First-principles data

rock-salt CrN, -3% [111] uniaxial strain
functional: SevenNet-0 (machine-learned potential)
remark: not the ground state
volume: 9.0 Å³ per atom
experiment: unstrained CrN (Fm-3m): volume 8.92 Å³/atom (diffraction)

InAl3O6 (space group Cm), under biaxial strain of +0.8% in the (010) plane
functional: r²SCAN
volume: 10.7 Å³ per atom

Ti2IrNiSi2 (space group P21/m), -1.5% [001] uniaxial strain
functional: r²SCAN
volume: 13.7 Å³ per atom

HfZrS4 (space group P-4m2)
functional: vdW-DF
volume: 21.6 Å³ per atom

GeSb2S2Te2 (space group Cm)
functional: MACE-MPA-0 (machine-learned potential)
volume: 31.1 Å³ per atom

VMoN2 (space group P-3m1)
functional: GGA-PBEsol
volume: 9.1 Å³ per atom

Rb2BiNbO6 (space group Fm-3m)
functional: PET-OMAD-S (machine-learned potential)
volume: 14.0 Å³ per atom

IrSi (space group F-43m), at 12 GPa
functional: RPBE
volume: 18.1 Å³ per atom
experiment: IrSi (Pnma) at ambient pressure: volume 13.99 Å³/atom (diffraction)